- Hf3GeO8 (space group No. 65): SCAN (remark: doubtful) electron effective mass 0.51 electron masses
- L10 FePt, -0.5% (001) biaxial strain: DFT (LDA) (remark: doubtful) density of states within about 0.2 eV of the Fermi level 0.780 states/eV per atom, mean Fermi velocity 4.328 10⁵ m/s
- In2GaAl2P5 (space group No. 8): MACE-MPA-0 (machine-learned potential) volume 23.0 Å³ per atom
- Sn3GeSi2N8 (space group No. 6), +1.5% (100) biaxial strain, out-of-plane dimension fixed: DFT-PBE energy relative to the unstrained cell 5.704 meV/atom, mean in-plane stress, positive in tension 4.561 GPa
- HfSiC2 (space group No. 156): DFT-PBE lattice constant a 3.332 Å, lattice constant c 11.04 Å, density 7.214 g/cm³, mean distance to the nearest neighbour 1.984 Å, shortest distance from C to its first shell of neighbours 1.859 Å, longest distance from C to its first shell of neighbours 2.235 Å
- InGaPSb (space group No. 156), under an applied pressure of 6 GPa: DFT-PBE (remark: without LO-TO splitting) highest zone-center phonon 364 cm⁻¹
- BeGeAs2 (space group P3m1): DFT-PBEsol formation energy -0.09 eV per atom
- B1 RbF, -2% (110) biaxial strain: PET-MAD-S 1.6 (machine-learned potential) lowest optical phonon at the zone centre (negative if imaginary) 156.4 cm⁻¹
- MoTa3O8 (space group No. 8), under an applied pressure of 6 GPa: DFT-r2SCAN volume 12.9 Å³ per atom
- P2Se5 (space group No. 43): DFT-PBEsol volume 28.4 Å³ per atom; vs experiment: P2Se5 (P21/c): volume 26.97 Å³/atom (295 K, diffraction)
- zinc-blende ZnSe, +3% (001) biaxial strain: DFT-r2SCAN computed band gap 1.65 eV; vs experiment: unstrained ZnSe (F-43m): band gap 2.6 eV (0 K)
- Cd7Ge (space group No. 123): DFT-PBE (remark: doubtful: it includes the strain energy of another functional's geometry) formation energy 0.07 eV per atom
- face-centered cubic Pd: DFT-PBE elastic constant C44 63.05 GPa, Poisson's ratio (Hill average) 0.382, longitudinal speed of sound in a polycrystal 4.423 km/s, transverse speed of sound in a polycrystal 1.934 km/s, elastic Debye temperature 261.7 K; vs experiment: C44 71.73 GPa (single crystal, 300 K), Poisson's ratio 0.39 (polycrystal, 295 K), longitudinal speed of sound 4540 m/s (fcc, 293 K), transverse speed of sound 1900 m/s (fcc), Debye temperature 274 K (bulk value)
- BaSrTi2S6 (space group No. 187): PW91 (remark: doubtful: it includes the strain energy of another functional's geometry) formation energy -1.65 eV per atom
- CdSiN2 (space group No. 160), -1% (0001) biaxial strain: PET-MAD-S 1.6 (machine-learned potential) (remark: without LO-TO splitting) highest zone-center phonon 1084 cm⁻¹
- ordered HgS0.2Te0.8 (space group No. 160), same cell size and shape as Cd5STe4: DFT-PBEsol mean distance to the nearest neighbour 2.725 Å, mean distance from the Hg site to its 4 nearest neighbours 2.759 Å
- Ga2AlN3 (space group No. 186): PBE+D4 electron effective mass 0.22 electron masses
- Li2Fe2PAs (space group No. 99), -0.75% axial strain in the [001] direction: DFT (LDA) density of states within about 0.2 eV of the Fermi level 0.561 states/eV per atom
- wurtzite ZnS, -1.2% (0001) biaxial strain: DFT-PBE lattice constant a 3.800 Å, lattice constant c 6.351 Å, density 4.074 g/cm³, mean distance to the nearest neighbour 2.342 Å, shortest distance from Zn to its first shell of neighbours 2.342 Å, longest distance from Zn to its first shell of neighbours 2.357 Å; vs experiment: unstrained ZnS (wurtzite 2H, P63mc): density 4.09 g/cm³ (X-ray density); unstrained ZnS (wurtzite, P63mc): a = 3.814, c = 6.258 Å (metastable phase, stable above 1020 C)
- GeTiO4 (space group No. 173), same cell size and shape as GeSiO4: DFT-PBEsol computed smallest direct gap 4.602 eV
- HfZrTi2O8 (space group No. 25): PET-OMat-S (machine-learned potential) volume 10.8 Å³ per atom
- V3Mn3GeSi2 (space group No. 46): DFT-PBE volume 12.7 Å³ per atom
- Ni3Cu4 (space group I4/mmm): EAM (force field) volume 11.4 Å³ per atom
- Y2Fe17B3 (space group No. 166): DFT-PBE lattice constant a 8.704 Å, lattice constant c 12.50 Å
- InGa2N3 (space group No. 8), +2% (100) biaxial strain, out-of-plane dimension fixed: DFT-PBE hole mass (harmonic mean over directions) 0.162 m_e, energy relative to the unstrained cell 10.74 meV/atom, mean in-plane stress, positive in tension 6.454 GPa
- ordered CdSe0.2Te0.8 (space group No. 82), +4.5% axial strain in the [110] direction: DFT-PBEsol computed smallest direct gap 0.499 eV; vs experiment: unstrained CdSe0.2Te0.8 (alloy, F-43m): band gap 1.43 eV (photoluminescence)
- wurtzite AlSb (space group No. 186): SevenNet-l3i5+D3(BJ) (machine-learned potential) volume 29.2 Å³ per atom; vs experiment: AlSb (F-43m): volume 28.86 Å³/atom (diffraction)
- LiVNBr (space group P-6m2), at 6 GPa: PBE+D3(BJ) change in volume -6.963 %
- tetragonal LLTO (LiLaTi2O6): DFT-r2SCAN (remark: doubtful) hole mass (harmonic mean over directions) 1.230 m_e
- TiWC2 (space group No. 25): DFT-r2SCAN formation energy -0.17 eV per atom
- AuScSSe (space group No. 160): DFT-PBE computed band gap 0.77 eV
- body-centered tetragonal Sn (space group No. 139): PET-OMat-S (machine-learned potential) volume 27.8 Å³ per atom; vs experiment: volume 29.51 Å³/atom (diffraction)